{"formula": "Sr₂ZrSnB₄O₁₂", "sg": "R-3", "xc": "HSE06 hybrid DFT", "calculated band gap [eV]": 5.83}
{"formula": "Al₃Fe₄Si", "sg": "R-3m", "case": "treated as non-magnetic", "xc": "r2SCAN meta-GGA", "calculated band gap [eV]": 0.00}
{"formula": "Bi2ZrO5", "sg": "P21/c", "case": "no spin", "xc": "r2SCANh", "calculated band gap [eV]": 2.95}
{"formula": "ZnCd₂Se₃", "sg": "Imm2", "xc": "HSE06+D3", "calculated band gap [eV]": 1.78, "experimental value": "ZnCd2Se3 (alloy, P63mc): band gap 1.99 eV (295 K, photoluminescence)"}
{"formula": "TaBa₃NaO₆", "sg": "R-3c", "xc": "HSE06 hybrid DFT", "calculated band gap [eV]": 4.93}
{"formula": "In₄Te₃ (tetraindium tritelluride)", "sg": "Pnnm", "xc": "G0W0 with spin-orbit coupling", "calculated band gap [eV]": 0.55, "experimental value": "band gap 0.46 eV"}
{"formula": "InSb3Se6", "sg": "P21/m", "xc": "HSE06 hybrid DFT", "calculated band gap [eV]": 0.67}
{"formula": "HfYN₂", "sg": "R-3m", "xc": "r2SCAN+rVV10", "calculated band gap [eV]": 0.00}
{"formula": "C₁₂TeF₁₀ (bis(pentafluorophenyl) telluride)", "sg": "P2₁", "xc": "r2SCAN meta-GGA", "calculated band gap [eV]": 2.96}
{"formula": "Ga₂Ca₃P₄", "sg": "C2/c", "xc": "DD-r2SCANH with spin-orbit coupling", "calculated band gap [eV]": 1.86}
{"formula": "SrTl₂O₄", "sg": "Pnma", "xc": "HSE06 hybrid DFT", "calculated band gap [eV]": 1.18}
{"formula": "LaNdSe3", "sg": "Pnma", "xc": "HSE06 hybrid DFT", "remark": "4f levels left out", "calculated band gap [eV]": 1.20}